DFT results

formula & space group & case & expt. & functional & remark & result \\
\hline
K2 O3 Sn1 & Pnma, orthorhombic & - & - & LDA & - & CBM effective mass 0.41 m_e \\
In2TeSe & P3m1 & sheet, 1 layer & - & r2SCAN+D3(BJ) & - & mean nearest-neighbour (NN) spacing 2.742 Å; separation of the outermost nuclei along the surface normal 5.434 Å; unit-cell parameter a 4.167 Å \\
ilmenite ZnSnO3 & - & (10-11)-oriented surface, 8.9 Å slab & bulk ZnSnO3 (R-3): optical gap 3.7 eV (at an unstated temperature, by optical absorption) & PBE0@PBE & - & calculated lowest direct bandgap 3.484 eV \\
Al1 Ga3 In2 P6 & Cm, monoclinic & - & - & PET-MAD-S 1.6 (machine-learned potential) & - & polycrystalline longitudinal sound velocity 5.559 km s⁻¹; polycrystalline transverse sound velocity 3.162 km s⁻¹; Θ_D (elastic) 372.7 K \\
Mo2 W3 & C2/m, monoclinic & - & - & PBEsol & - & mean density of states in a window of roughly ±0.2 eV centred on E_F 0.540 states/eV per atom \\
TiVO4 & P-421m & - & - & MACE-MPA-0 (machine-learned potential) & without LO-TO splitting & highest Γ-point phonon frequency 718 cm⁻¹ \\
Mo3 W1 & R-3m, rhombohedral & (0001)-oriented surface, 5.4 Å slab & - & MACE-MPA-0 (machine-learned potential) & - & E_surf 3.36 J m-2 \\
HfSn2S5Se & P3m1 & P substituting for Se, 1 in 4 & - & optB86b-vdW & doubtful: it includes the strain energy of another functional's geometry & substitutional energy 1.65 eV \\
Ge1 S1 Se1 & P3m1, trigonal & neutral vacancy on the S sublattice (VS) (site 2 of 2), 24-atom simulation cell, with respect to the elemental phases & - & PET-OMat-S+D3(BJ) (machine-learned potential) & - & E_f 1.21 eV \\
CuAu-ordered Ga2PAs & - & neutral vacancy on the Ga sublattice (VGa), 32-atom simulation cell, with respect to the elemental phases & - & AM05 & doubtful: it includes the strain energy of another functional's geometry & E_f 3.80 eV \\
Mo1 Nb2 S8 W1 & Pmm2, orthorhombic & Fe substituting for Mo (FeMo), 1 in every 4 substituted & - & vdW-DF2 & doubtful & mean density of states in a window of roughly ±0.4 eV centred on E_F 0.355 states/eV per atom \\
Hf2Au & I4/mmm & Ti substituting for Hf, under -0.75% of biaxial strain in the (001) plane, 1 in 18 & - & PBE & - & mean density of states in a window of roughly ±0.4 eV centred on E_F 0.484 states/eV per atom \\
AlInO3 & R3c & (11-20) surface, 7.8 Å film & - & PBE & - & E_surf 1.16 J m-2 \\
MgCdS2 & - & (11-20) film, about 8 Å thick ({110} on the underlying cubic axes), with Te for the outermost S & - & r2SCAN & - & conduction band minimum below the vacuum level 3.51 eV \\
B11 ZrAg & P4/nmm & (001) surface, 6.5 Å film & - & PET-OMAD-S (machine-learned potential) & - & E_surf 2.33 J m-2 \\
Al2 B1 Ga1 N1 P3 & Amm2, orthorhombic & O substituting for N (ON), 1 in every 4 substituted & - & MACE-MPA-0 (machine-learned potential) & - & substitutional energy -2.67 eV \\
3C-SiC & F-43m & (110) surface, 9.3 Å film, hydrogen-capped & - & r2SCAN & - & ionisation energy 5.29 eV \\
Bi2 O2 Se1 & I4/mmm, tetragonal & - & formation enthalpy -437.7 kJ/mol, or -0.9072 eV/atom (298 K, temperature dependence of measured decomposition pressure) & LDA & doubtful: it includes the strain energy of another functional's geometry & ΔE_f -1.15 eV/atom \\
AlSnN2Br & I-4m2 & - & - & PET-OMAD-S (machine-learned potential) & - & elastic stiffness c44 61.09 GPa; Voigt-Reuss-Hill Poisson ratio ν_VRH 0.281; polycrystalline longitudinal sound velocity 6.043 km s⁻¹; polycrystalline transverse sound velocity 3.334 km s⁻¹; Θ_D (elastic) 443.4 K \\
As1 In5 P2 Sb2 & Cm, monoclinic & (0 1 0)-oriented surface, 6.5 Å slab & - & PBE+D3(BJ) & - & ionisation energy 4.77 eV \\
B1 C1 Ga1 Pb1 Y6 & P4mm, tetragonal & - & - & PBE & - & calculated bandgap energy 0.00 eV \\
Hf2 N6 Ta3 Zr1 & P3m1, trigonal & - & - & LDA & - & mean density of states in a window of roughly ±0.4 eV centred on E_F 0.298 states/eV per atom \\
I1 K1 Mg1 Ni1 O6 & P312, trigonal & (11-20)-oriented surface, 5.2 Å slab & - & PBEsol & - & magnetization M 0.20 μB/atom \\
monoclinic InSe & C2/m & sheet, 3 layers & - & PET-OMat-S+D3(BJ) (machine-learned potential) & - & cleaving energy 0.53 J m-2 \\